{"compound": "cubic SrW4O12", "space_group": "Im-3m, no. 229", "method": "r2SCAN+U (on a learned potential's structures, which DFT didn't relax again where its forces were small, with any size correction from that potential's own relaxations)", "migration barrier for O by vacancies in all three directions [eV]": 0.58}
{"compound": "ZrTaNi6", "space_group": "Pmma", "system": "(001) surface, no spin", "method": "r²SCAN", "surface energy [J/m²]": 2.2}
{"compound": "monoclinic CaCu2SiSe2S2", "space_group": "C2, no. 5", "method": "r²SCAN", "bulk modulus [GPa]": 60}
{"compound": "ZnIn2Se4", "space_group": "I-4", "experiment": "volume = 26.60 Å³/atom (diffraction)", "method": "r2SCAN+rVV10", "volume [Å³ per atom]": 27}
{"compound": "monoclinic Bi23TcTe24Se24", "space_group": "Cm, no. 8", "method": "r2SCAN+rVV10", "formation energy [eV per atom]": -0.3}
{"compound": "GdCo3B2", "space_group": "P6/mmm", "system": "(0001) surface", "method": "r²SCAN", "surface energy [J/m²]": 2.3}
{"compound": "orthorhombic SrYCuS3", "space_group": "Pnma, no. 62", "method": "r²SCAN", "formation energy [eV per atom]": -2.0}
{"compound": "trigonal Zr8O2N", "space_group": "P-3m1, no. 164", "method": "r2SCAN+rVV10", "formation energy [eV per atom]": -1.4}
{"compound": "tetragonal CePd2In6Sn", "space_group": "I4/mmm, no. 139", "method": "r2SCAN+rVV10", "remark": "the magnetic order is undecided", "magnetic moment [μB per atom]": 0.0}
{"compound": "W3Ru5B2", "space_group": "P4/mbm", "method": "r²SCAN", "elongation of the equilibrium shape": 1.09, "flatness of the equilibrium shape": 1, "share of the equilibrium shape on its main form of face [%]": 26, "mean surface energy of the equilibrium shape [J/m²]": 2.666, "formation energy of a 5 nm particle [eV per atom]": 0.162, "sphericity of the equilibrium shape": 0.96}
{"compound": "cubic Fe7Ir(110) slab", "space_group": "Im-3m, no. 229", "method": "RPBE", "adsorption energy of O by RPBE [eV]": -0.83, "adsorption energy of C by RPBE [eV]": 1.28, "adsorption energy of C less that of O by RPBE [eV]": 2.114}
{"compound": "trigonal Ca3Pd2Zn2As4", "space_group": "P-3m1, no. 164", "method": "r²SCAN", "volume [Å³ per atom]": 21}
{"compound": "BaZrTe3", "space_group": "Pnma", "system": "interstitial Na", "method": "r2SCAN, against HSE06's band edges", "defect's donor level, below the conduction-band bottom [eV]": 0.05, "defect's deepest level, from the nearer band edge [eV]": 0.05}
{"compound": "Ti3VO", "space_group": "Pm-3m", "system": "(100) surface", "method": "r²SCAN", "surface energy [J/m²]": 1.9}
{"compound": "2H-barium nickel trioxide", "space_group": "P6_3/mmc, no. 194", "method": "r2SCAN+U", "density [g/cm³]": 6.13, "energy above competing phases [meV/atom]": -69}
{"compound": "hexagonal Ca3GaN3", "space_group": "P6_3/m, no. 176", "method": "r2SCAN+rVV10", "elongation of the equilibrium shape": 1, "flatness of the equilibrium shape": 1.43, "share of the equilibrium shape on its main form of face [%]": 35, "mean surface energy of the equilibrium shape [J/m²]": 1.13, "formation energy of a 5 nm particle [eV per atom]": -0.866, "sphericity of the equilibrium shape": 0.90}